Compound & Symmetry & Functional & Remark & Formation energy per atom [eV atom⁻¹] & experiment \\
\hline
BaSrZr$_2$S$_6$ & P$\bar{6}$m2 & SCAN & doubtful: it includes the strain energy of another functional's geometry & -1.99 & - \\
RbBiRu2O6 & P4/mmm & r2SCAN & - & -1.23 & - \\
Eu2Zn11Ga6 & R-3m & PBE+U & - & -0.18 & - \\
TiReS$_3$Se & P3m1 & PBE+D3(BJ) & - & -0.78 & - \\
Cd$_5$Se$_2$Te$_3$ & C2/m & r2SCAN & - & -0.48 & - \\
AgPO$_3$ & R3m & r2SCAN & doubtful: it includes the strain energy of another functional's geometry & -1.41 & - \\
LaVSn$_2$O$_7$ & Cmme & PBE+U & - & -2.53 & - \\
ordered Mo$_{0.5}$W$_{0.5}$PBr & P$\bar{6}$m2 & LAK & doubtful: it includes the strain energy of another functional's geometry & 0.15 & - \\
ScInGa2O6 & P3m1 & r2SCAN & doubtful: it includes the strain energy of another functional's geometry & -2.35 & - \\
ErCoAgB$_2$ & I$\bar{4}$m2 & MACE-MPA-0 (machine-learned potential) & - & -0.10 & - \\
Ta$_2$CSi & R$\bar{3}$m & PBEsol & - & -0.44 & - \\
ZrGe$_4$SiN$_8$ & R3m & PET-OMAD-S (machine-learned potential) & - & -0.46 & - \\
HfPtS$_4$ & P2/m & SevenNet-l3i5+D3(BJ) (machine-learned potential) & - & -1.03 & - \\
CsSrWNbO$_6$ & F$\bar{4}$3m & TPSS & doubtful: it includes the strain energy of another functional's geometry & -2.34 & - \\
FeNi3B4 & Pm & PET-OMat-S (machine-learned potential) & - & -0.27 & - \\
La$_2$Ag$_4$MgTl & P4/mmm & PET-MAD-S 1.6 (machine-learned potential) & - & -0.27 & - \\
Sn$_3$GeSi$_2$N$_8$ & Imm2 & PET-OMAD-S (machine-learned potential) & - & -0.26 & - \\
NaLiAs2F12 & R-3m & SevenNet-0 (machine-learned potential) & - & -2.33 & - \\
CuAl2-type Zr$_2$Ni & - & PET-OMat-S (machine-learned potential) & - & -0.33 & formation enthalpy = -112 kJ/mol (powder, calorimetry) \\
SiZrTa$_2$O$_8$ & P$\bar{4}$m2 & PBEsol & doubtful: it includes the strain energy of another functional's geometry & -2.63 & - \\
Hf$_6$CoNi$_3$Si$_6$ & Cm & SCAN & doubtful: it includes the strain energy of another functional's geometry & -0.87 & - \\
RuMo$_2$Si$_6$ & P$\bar{3}$m1 & rSCAN & doubtful: it includes the strain energy of another functional's geometry & -0.09 & - \\
In2Ga3Sb5 & R3m & LDA & - & -0.11 & - \\
TiWCN & R3m & TPSS & doubtful: it includes the strain energy of another functional's geometry & -0.73 & - \\